Task: estimate the HSE06+D3(BJ) result for monoclinic Y2AsPSe8 (space group #5).
Answer: energy of formation -0.86 eV per atom

Task: estimate the PET-OMAD-S+D3(BJ) (machine-learned potential) result for hexagonal Ag2GaAlO4 (space group #187) (remark: without LO-TO splitting).
Answer: top optical phonon 740 cm⁻¹

Q: What does BEEF-vdW give for tetragonal BaPdAlSi2 (space group #119)?
A: The volume is 20.4 Å³ per atom.

Q: What does r2SCAN0 give for rhombohedral Te2Se (space group #160)?
A: The calculated band gap is 1.43 eV.

Q: What does TASK give for wurtsalt ZnZrN2 (-1.5% biaxial strain in the (0001) plane)?
A: The calculated band gap is 2.72 eV.

Q: What does DFT (PBEsol) give for orthorhombic indium monoselenide (InSe) (space group #58) (remark: doubtful: it relaxed to a cell whose proportions differ from the given one's by over 8%)?
A: The energy of formation is -0.47 eV per atom.
Experimentally, InSe (R3m) has a formation enthalpy of -118 kJ/mol (powder, 298 K, standard enthalpy from Barin's thermochemical tables).

Q: What does DFT (r2SCAN) give for tetragonal BeMgSe2 (space group #122)?
A: The calculated band gap is 3.26 eV.

Task: estimate the MS1 result for rhombohedral Mo2VC2 (space group #166).
Answer: volume 11.0 Å³ per atom

Q: What does DFT (PBEsol) give for LaAgSi (space group I-4m2)?
A: The lowest optical phonon at the zone centre (negative if imaginary) is 74.56 cm⁻¹, the resistivity from phonons at 300 K (in the basal plane) is 82.04 μΩ cm, the resistivity from phonons at 300 K (along c) is 197.0 μΩ cm, the electron-phonon coupling constant λ is 0.762 and the electrons' mean free path at 300 K is 2.418 nm.

Q: What does vdW-DF3-opt1 give for orthorhombic In3Al2As2Bi3 (space group #44)?
A: The volume is 31.7 Å³ per atom.

Task: estimate the DFT (r2SCAN) result for monoclinic Cs2Li2Cd2Te3Se (space group #5) (remark: without LO-TO splitting).
Answer: top optical phonon 303 cm⁻¹

Q: What does GFN1-xTB (tight binding) give for NiAs-type aluminum arsenide (remark: doubtful: it relaxed to a cell whose proportions differ from the given one's by over 8%)?
A: The energy relative to the zinc blende structure is -42.12 meV/atom.

Task: estimate the DFT (PBEsol) result for wurtzite cadmium telluride (space group #186) (+3% biaxial strain in the (11-20) plane).
Answer: lowest optical phonon at the zone centre (negative if imaginary) 30.16 cm⁻¹

Q: What does DFT (r2SCAN) give for orthorhombic ZrCo2In (space group #71)?
A: The volume is 15.3 Å³ per atom.

Q: What does DFT-LDA give for Co4Ni (space group Immm)?
A: The density of states within about 0.2 eV of the Fermi level is 1.173 states/eV per atom, the spin polarisation near the Fermi level is -71.53 % and the largest spin moment on one atom is 1.608 μB.

Task: estimate the MACE-MPA-0 (machine-learned potential) result for tetragonal Ca3AgIn2 (space group #123) (remark: without LO-TO splitting).
Answer: top optical phonon 154 cm⁻¹

Q: What does DFT (r2SCAN) give for trigonal Zr3C2 (space group #164) (+0.75% biaxial strain in the (11-20) plane)?
A: The lowest optical phonon at the zone centre (negative if imaginary) is 117.1 cm⁻¹.

Task: estimate the OFR2 result for tetragonal CaAg2GeSi (space group #107) (remark: doubtful: it includes the strain energy of another functional's geometry).
Answer: energy of formation -0.31 eV per atom

Q: What does r2SCAN+D4 give for rhombohedral SrCdS2O8 (space group #148) (on the lattice of SrMgS2O8) (remark: without LO-TO splitting)?
A: The top optical phonon is 1193 cm⁻¹.

Task: estimate the hybrid DFT (HSE06) result for orthorhombic AgInC4P2N2 (space group #35).
Answer: calculated band gap 4.36 eV

Task: estimate the PBEsol+DMFT result for hexagonal CaNi2Ga (space group #194).
Answer: largest lasting moment of a d shell in the paramagnet 0.067 μB, largest instantaneous moment of a d shell 0.949 μB and mass enhancement of the quasiparticles 1.259

Task: estimate the DFT (PBEsol) result for tetragonal vanadium diselenide (VSe2) (space group #136) (remark: without LO-TO splitting).
Answer: top optical phonon 326 cm⁻¹

Task: estimate the DFT (PBEsol) result for rhombohedral Hf2Cr3Mn (space group #166) (+2.4% uniaxial strain along [11-20]).
Answer: volume 14.2 Å³ per atom

Task: estimate the DFT (PBEsol) result for RbBiOTe (space group R3m).
Answer: calculated smallest direct gap 1.159 eV

Q: What does HLE16 give for tetragonal Li2PbGeS4 (space group #121) (+2.4% uniaxial strain along [001])?
A: The calculated smallest direct gap is 3.037 eV.

Q: What does N12 give for monoclinic RhScBr6 (space group #5) (remark: doubtful: it includes the strain energy of another functional's geometry)?
A: The energy of formation is -1.02 eV per atom.

Task: estimate the HISS result for tetragonal Rh2CuAl (space group #123) (remark: without LO-TO splitting).
Answer: top optical phonon 306 cm⁻¹

Task: estimate the DFT (r2SCAN) result for trigonal In4Al2PAs5 (space group #156).
Answer: hole mass (harmonic mean over directions) 0.163 m_e

Task: estimate the DFT-LDA result for Mg2Ge2As3P (space group C2).
Answer: mean electron mass 0.09 electron masses

Q: What does DFT (r2SCAN) give for tetragonal Rb2GeF4Br2 (space group #139) (+2.25% biaxial strain in the (100) plane, other dimensions held)?
A: The static permittivity is 4.8.

Task: estimate the DFT (PBEsol) result for triclinic Zn2SnSiSbAs3 (space group #1).
Answer: lowest optical phonon at the zone centre (negative if imaginary) 58.13 cm⁻¹

Q: What does DFT (PBEsol) give for tetragonal Y2ScInN4 (space group #123) (-1.5% biaxial strain in the (001) plane, other dimensions held)?
A: The energy relative to the unstrained cell is 8.709 meV/atom and the mean in-plane stress, positive in tension is -7.057 GPa.